First-principles data

- ferroelectric lithium niobate, -1.2% uniaxial strain along [0001]: PBE (remark: doubtful) electron band mass 1.11 m_0
- BaGeO3 (space group P212121): PBEsol+D3 (remark: doubtful: it includes the strain energy of another functional's geometry) enthalpy of formation -2.35 eV atom⁻¹
- pyrochlore lanthanum hafnate: B3LYP+D3(BJ)-ATM calculated VBM–CBM gap 6.27 eV [measured: La2Hf2O7 (Fd-3m): band gap 5.6 eV (film, photoconductivity)]
- WMo2 (space group P-3m1), -1% biaxial strain in the (0001) plane: r²SCAN (remark: doubtful) E_strain 5.267 meV atom⁻¹
- wurtzite cadmium oxide, +3% biaxial strain in the (11-20) plane: PBE volume per atom 17.2 A^3/atom [measured: unstrained CdO (Fm-3m): volume 12.94 Å³/atom (diffraction)]
- Cu2InGaO4 (space group C2/m), -2% uniaxial strain along [001]: PBEsol electron band mass 0.45 m_0
- MnCdSSe (space group #160): PBE (remark: not the ground state) net spin moment 1.25 μB per atom
- WMoSe2Te2 (space group P-6m2): revPBE electron band mass 0.65 m_0
- W3Ag (space group Pm-3m): PBE density of states within about 0.2 eV of the Fermi energy 0.556 states/eV per atom, mean carrier speed at the Fermi energy 6.191 10⁵ m/s, direction-averaged Drude plasma frequency 6.234 eV, bulk resistivity × MFP, directional mean 8.463 10⁻¹⁶ Ω m²
- alpha-sodium disulfide, +2.4% biaxial strain in the (0001) plane: PBE electron band mass 0.38 m_0
- lithium fluoride (LiF): PBE volume per atom 8.6 A^3/atom [measured: volume 8.17 Å³/atom (diffraction)]
- Cu2SrSb2 (space group #129), +1% biaxial strain in the (001) plane: rev-vdW-DF2 density of states within about 0.2 eV of the Fermi energy 0.330 states/eV per atom, E_strain 1.327 meV atom⁻¹, half-trace of the in-plane stress tensor (compression negative) 0.813 GPa
- ordered Mg0.5Zn0.5Se (space group #160): PBE+D4 enthalpy of formation -0.92 eV atom⁻¹
- ordered Hf0.75Zr0.25O2 (space group #1), +1.5% biaxial strain in the (001) plane: GW (G0W0@PBE) calculated VBM–CBM gap 5.60 eV
- GaAlNAs (space group Pmm2), +2.25% biaxial strain in the (001) plane: PBE density of states within about 0.2 eV of the Fermi energy 0.126 states/eV per atom, E_strain 5.872 meV atom⁻¹, half-trace of the in-plane stress tensor (compression negative) 2.645 GPa
- Ga2Ni9Nb (space group #123), +2% biaxial strain in the (001) plane: PBE (remark: doubtful: the average over energy may be far from the value at the Fermi level itself, and can even change the other way) density of states within about 0.4 eV of the Fermi energy 0.550 states/eV per atom
- MgCd3Zn2Te6 (space group P3m1), +2% biaxial strain in the (0001) plane: PBEsol calculated VBM–CBM gap 0.83 eV
- SnTiSi2O8 (space group #143), P3 order with 25% unlike pairs: HSE06 calculated VBM–CBM gap 5.26 eV
- PZT 50/50 (Pb2ZrTiO6) (space group #99): PBEsol enthalpy of formation -2.48 eV atom⁻¹
- SrKBr3 (space group #127): PBE Voigt–Reuss–Hill shear modulus 6.97 GPa, polycrystalline Young's modulus (Hill) 18.42 GPa, second-order elastic constant C11 22.20 GPa, second-order elastic constant C12 17.14 GPa, second-order elastic constant C13 7.79 GPa
- L12 Pd3Fe (space group #221), +2.4% biaxial strain in the (110) plane: MACE-MPA-0 (machine-learned potential) E_strain 16.72 meV atom⁻¹, half-trace of the in-plane stress tensor (compression negative) 7.285 GPa
- tungsten phosphide (WP) (space group #216), at 10 GPa: PET-OMat-S (machine-learned potential) enthalpy relative to the WC-type phase 1296 meV atom⁻¹
- Mn2Sb (space group P-62m): LAK density of states within about 0.2 eV of the Fermi energy 0.431 states/eV per atom, DOS spin polarization near E_F -3.91 %, maximum atom-resolved spin moment 3.697 μ_B [measured: Mn2Sb (Cu2Sb type, P4/nmm): ordered moment 2.1 μB (for Mn, Mn1 site, antiparallel to Mn2)]
- GaIn2As3 (space group #44): PBEsol volume per atom 26.2 A^3/atom